Task: estimate the PBE result for tetragonal K2TaVO6 (space group P4/mmm).
Answer: formation energy -2.3 eV per atom

Q: What does PBE give for tetragonal zirconium titanate (space group P-4m2)?
A: The formation energy is -3.3 eV per atom.
In experiments on ZrTiO4 (Pbcn), the formation enthalpy is -2024.1 kJ/mol, or -3.4964 eV/atom (298 K).

Q: What does PBEsol give for monoclinic Cd4SSe3 (space group Cm)?
A: The formation energy is -0.6 eV per atom.

Task: estimate the PET-OMat-S (machine-learned potential) result for orthorhombic Mg2Zn2STe3 (space group Pmm2).
Answer: formation energy -0.7 eV per atom

Q: What does r2SCAN give for YTaO4 (space group P-4m2)?
A: The formation energy is -3.4 eV per atom.
Measurements on YTaO4 (M' monoclinic, P2/c) find a formation enthalpy of -2067 kJ/mol (powder, 298 K, oxide melt solution calorimetry with literature oxide enthalpies).

Q: What does PBEsol give for TiSi2O6 (space group C2)?
A: The formation energy is -2.9 eV per atom.

Q: What does PBE+U give for tetragonal Gd2PtCd2In6 (space group P4/mmm)?
A: The formation energy is -0.4 eV per atom.

Task: estimate the PBE result for trigonal ZrSiC2 (space group P3m1) (remark: doubtful: it includes the strain energy of another functional's geometry).
Answer: formation energy 0.0 eV per atom

Q: What does PBE give for hexagonal Na2MgCd (space group P63/mmc)?
A: The formation energy is 0.0 eV per atom.

Task: estimate the optB88-vdW result for orthorhombic W3MoSe8 (space group Cmcm) (remark: doubtful: it includes the strain energy of another functional's geometry).
Answer: formation energy -0.5 eV per atom

Task: estimate the PBEsol result for BiScH6 (space group Fm-3m).
Answer: formation energy 0.2 eV per atom

Task: estimate the LDA result for rock-salt PbSe (space group Fm-3m).
Answer: formation energy -0.5 eV per atom
When it is measured, the formation enthalpy is -99.997 kJ/mol.

Q: What does PBE give for Ag2CuAl (space group Pmm2)?
A: The formation energy is 0.0 eV per atom.

Q: What does PET-MAD-S 1.6 (machine-learned potential) give for YSc3GaN5 (space group R3m)?
A: The formation energy is -1.7 eV per atom.

Task: estimate the PBE+D3(BJ) result for trigonal Al4TeSe2S (space group P3m1).
Answer: formation energy -0.6 eV per atom

Task: estimate the SevenNet-l3i5 (machine-learned potential) result for rhombohedral MgZn4Te5 (space group R3m).
Answer: formation energy -0.6 eV per atom

Task: estimate the r2SCAN result for hydrophilite (calcium dichloride) (remark: doubtful: it includes the strain energy of another functional's geometry).
Answer: formation energy -2.7 eV per atom
Experiment gives it a formation enthalpy of -796 kJ/mol (CaCl2 type).

Q: What does PBE+D3 give for orthorhombic MgSnP2 (space group Ima2)?
A: The formation energy is 0.1 eV per atom.

Task: estimate the rSCAN result for LuTaO4 (space group P-4m2).
Answer: formation energy -3.3 eV per atom

Task: estimate the r2SCAN result for BaSrZrHfO6 (space group Pmmm).
Answer: formation energy -3.6 eV per atom

Q: What does LDA give for AlB2-type scandium diboride (space group P6/mmm)?
A: The formation energy is -0.9 eV per atom.
When it is measured, the formation enthalpy is -63.3 kcal/mol (298 K).

Q: What does PBE+U give for rhombohedral Tl2Mn3BiO8 (space group R-3m)?
A: The formation energy is -1.6 eV per atom.

Task: estimate the PBE+U result for orthorhombic Li4Cr2O5 (space group Fddd).
Answer: formation energy -2.2 eV per atom

Task: estimate the r2SCAN result for SnPbO2 (space group Cm) (remark: doubtful: it includes the strain energy of another functional's geometry).
Answer: formation energy -1.2 eV per atom